DFT results

Within LAK, RhCo [R-3m] (+3.6% biaxial strain in the (11-20) plane) is found to have a net magnetization of 1.56 μB/atom. Cu3V2CoO6 [C2] was studied in r²SCAN, where its net magnetization equals 0.50 μB/atom. K₃VSi₂O₇ [Cmcm] was studied in PBE+U, where its net magnetization equals 0.15 μB/atom. Tl₂In₂V₂O₇ [P-3m1] was studied in r²SCAN, where its net magnetization equals 0.00 μB/atom. CrSeTe [P3m1] was studied in rev-vdW-DF2, where its net magnetization equals 0.78 μB/atom. Within GGA-PBE, MnFeNi₆ [Fm-3m] (-2.25% equibiaxial strain in (001), other strain components zero) is found to have a net magnetization of 1.21 μB/atom. Within GGA-PBEsol, CaSc₂FeO₆ [R-3] is found to have a net magnetization of 0.20 μB/atom. Within GGA-PBEsol, Co₃Zn₂O₈ [P6₃mc] (ε_biax = +1% in the (0001) plane) is found to have a net magnetization of 0.23 μB/atom. Within GGA-PBEsol, NbMoO₅ [Amm2] (uniaxially strained by -0.5% along [001]) is found to have a net magnetization of 0.08 μB/atom. Mo₂VSnS₈ [P-6m2] was studied in LDA, where its net magnetization equals 0.04 μB/atom. Within GGA-PBE, Ta₂NbCrN₄ [P3m1] (ε_biax = -2.25% in the (11-20) plane) is found to have a net magnetization of 0.15 μB/atom. Mn₂CoNiP₂ [P2₁/m] (applied [001]–[010] shear of +4.5%) was studied in vdW-DF-cx, where its net magnetization equals 0.83 μB/atom. Within GGA-PBEsol, K₂MnCoF₆ [P4/mmm] (uniaxially strained by +0.8% along [100]) (remark: not the ground state) is found to have a net magnetization of 0.77 μB/atom. Within revPBE, RuNbO₄ [Cmmm] (ε_biax = +0.8% in the (100) plane) is found to have a net magnetization of 0.05 μB/atom. Within revPBE+SOC, MnAg₂Sn [Fm-3m] is found to have a net magnetization of 1.05 μB/atom. Within LDA, CrTe2 [Pa-3] is found to have a net magnetization of 0.77 μB/atom. Measurements on CrTe2 (P-3m1) find a saturation moment per atom of 0.7 μB (magnetisation). A sheet of CuF2 (-1.2% biaxial strain in its plane) was studied in r²SCAN, where its net magnetization equals 0.33 μB/atom. cubic dipotassium hexafluoromanganate was studied in PBE0, where its net magnetization equals 0.33 μB/atom. Within GGA-PBE, TiVO₄ [P2] is found to have a net magnetization of 0.17 μB/atom. TiCo₂Al [P4/mmm] (uniaxially strained by -4.5% along [001]) was studied in LDA, where its net magnetization equals 0.00 μB/atom. Experimentally, unstrained TiCo2Al (Heusler) has a saturation moment per atom of 0.185 μB. Within PBE+U, Mn₂Zn₂OF₆ [Fd-3m] is found to have a net magnetization of 0.00 μB/atom. 1T-Li₂MnO₂ was studied in GGA-PBEsol, where its net magnetization equals 1.00 μB/atom. Li2Sr4Mn3P6 [Cmcm] was studied in GGA-PBE, where its net magnetization equals 0.00 μB/atom. Rb₂DyCuCl₆ [Fm-3m] was studied in HSE, where its net magnetization equals 0.50 μB/atom.